Calculated properties

PBE predicts that Rh2S3 (Pbcn) (no spin) has a crystallographic density Dx of 6.30 g/cm³ and an energy of cohesion of 4.62 eV/atom. As measured, Rh2S3 (Pbcn) has a density of 6.4 g/cm³ (298 K) and a cohesive energy of 4.61 eV per atom. r²SCAN predicts that K2Cu(CO3)2 (Fdd2) has a net spin moment of 0.09 μB/atom. PBE0 predicts that tetragonal double perovskite Sr2CdWO6 has a theoretical band gap Eg of 5.48 eV. r²SCAN+D4 predicts that (Cl2O)(Cl2)2·H2O (P2_1) has a V/N of 20.5 Å³/atom. r²SCAN+U predicts that Na2NiPdF6 (P2_1/c) has a largest atomic magnetic moment of 1.74 μB, a magnetisation μ0M of 0.00 T and a FM stabilisation energy against the most favourable competing order of -14 meV per magnetic atom. HSE06 predicts that AgAlTe2 (P4_12_12) has a theoretical band gap Eg of 2.04 eV. Measurements on AgAlTe2 (I-42d) find a band gap of 2.27 eV (300 K, room-temperature measurement quoted from Tell et al.). r²SCAN+U predicts that CoMnO3(OH) (P2_1) has a largest atomic magnetic moment of 2.53 μB, a magnetisation μ0M of 0.00 T and a FM stabilisation energy against the most favourable competing order of -7 meV per magnetic atom. HSE06 predicts that CsKBiAs (P2_12_12_1) has a theoretical minimum direct energy gap of 0.78 eV. derived from G0W0 from HSE06 gives B1 SrO (start: HSE06) a G0W0 correction to the HSE06 band gap of 1.27 eV. PBE predicts that Pt2Al (Pnma) has a bulk modulus B of 205 GPa. r²SCAN+U+rVV10 predicts that CsNiBr3 (P6_3/mmc) has a maximum spin polarization of the current over all directions of 0.0 %, a largest altermagnetic splitting between spin-up and spin-down bands of 0.00 eV, an average altermagnetic spin splitting of 0.000 eV and an altermagnetic (AM) stabilisation energy ΔE = min(E_non-AM) − min(EAM) of -1.3 meV per magnetic atom. r²SCAN+U gives Fe2GaO4 (Imma) a crystallographic density Dx of 5.48 g/cm³ and an energy relative to competing phases of 15 meV/atom.